- murdochite-type Mg6MnO8: r2SCAN enthalpy of formation -2.82 eV/atom
- S1 Se1 Sn1 (C2/c), 2D slab, 3-layer stack: LDA E_vac − E_CBM 5.50 eV
- Mg1 O5 Sn2 (Cmc21), neutral V_O (site 4 of 5), 32-atom simulation cell: PBEsol calculated energy gap between occupied and unoccupied states 0.803 eV
- Ni2 Pt4 Ti1 Zr5 (Pm): HSE06 calculated band gap 0.00 eV
- Ti1 W2(101) surface (I4/mmm), 11.9 Å slab: r2SCAN work function φ 4.02 eV
- Ag2 Ba1 Ge1 S4(010) surface (I222), 10.3 Å slab: mTASK calculated band gap 2.60 eV; vs experiment: bulk Ag2 Ba1 Ge1 S4 (I-42m): band gap 2.02 eV (powder, UV-Vis-NIR diffuse reflectance)
- RhNi4Cu4 (I4/mmm), (001) surface, 5.3 Å film: PBEsol electronic density of states near the Fermi level (within about 0.2 eV) 1.355 states/eV per atom, near-EF spin polarization -56.37 %, maximum spin magnetic moment on a single atom 0.728 μ_B
- Sb1 Sc2(101) surface (P4/nmm), 3.7 Å slab: PBEsol work function φ 2.56 eV
- Au3 Bi2 Sb1(100) surface (Cmcm), 13.6 Å slab: PBEsol surface energy per unit area 0.62 J/m²
- beta-AgGaO2, Pb_Ga, 1/8 substitution: PBEsol calculated largest energy gap near the Fermi level 0.841 eV, calculated energy gap between occupied and unoccupied states 0.000 eV; vs experiment: undoped AgGaO2 (β, Pna21): band gap 2.1 eV
- Co2 Ir1 Ni1, (11-20)-cut slab, ≈8 Å thick, Co → Rh substitution at the outermost Co sites: HSE06 electronic density of states near the Fermi level (within about 0.2 eV) 0.289 states/eV per atom, near-EF spin polarization -13.64 %, maximum spin magnetic moment on a single atom 2.293 μ_B
- Ge7 S1 Se3 Te3 (Cm), Bi_Ge (site 2 of 7), 1/28 substitution: HSE06 substitutional energy 0.69 eV
- ilmenite-type MgTiO3, Zn_Ti, 1/8 substitution: MACE-MPA-0 (machine-learned potential) substitutional energy 8.27 eV
- Ag2 Cu1 S4 Sb1 (I-42m), Se_S, 1/16 substitution: HSE06 (remark: doubtful: it includes the strain energy of another functional's geometry) substitutional energy 0.06 eV
- Al4 Ga2 N3 P3 (P3m1), Sn_P (next to 4 Ga), 1/12 substitution: r2SCAN cell length a 3.499 Å, lattice constant c 17.37 Å, average distance from the dopant site to its 4 nearest neighbors 2.494 Å, relative change in volume per atom 1.345 %
- Au1 Sr1 Zn3 (I4mm): r2SCAN+SOC electronic density of states near the Fermi level (within about 0.2 eV) 0.481 states/eV per atom
- I6 Li2 Te1, 2D slab: WC calculated largest energy gap near the Fermi level 2.165 eV, calculated energy gap between occupied and unoccupied states 2.165 eV
- Ag2 Al1 Ga1 O4 (I-4), Zn_Ga, 1/4 substitution: r2SCANh calculated largest energy gap near the Fermi level 1.240 eV, calculated energy gap between occupied and unoccupied states 0.000 eV, total magnetization of the cell 1 μ_B, maximum spin magnetic moment on a single atom 0.108 μ_B
- Cd4 S3 Te1 (R3m): Stillinger-Weber (force field) average volume per atom 26.9 Å³ per atom
- trirutile Ta2VO6: r2SCAN+D3(BJ) (remark: not the ground state) maximum spin magnetic moment on a single atom 2.200 μ_B
- Au3 Ni4 (I4/mmm): r2SCAN magnetic moment 0.37 μ_B/atom
- Cd1 In2 O4 (I41/amd), Na_Cd, 1/4 substitution: HSE06 calculated largest energy gap near the Fermi level 2.179 eV, calculated energy gap between occupied and unoccupied states 0.000 eV, total magnetization of the cell 1 μ_B, maximum spin magnetic moment on a single atom 0.141 μ_B
- CsTlTe (P3m1), (11-20) surface, 9.9 Å film: HISS+SOC ionization potential 3.85 eV
- Cr1 N2 Ti1 W2(110) surface (P4mm), 6.3 Å slab: r2SCAN work function φ 3.91 eV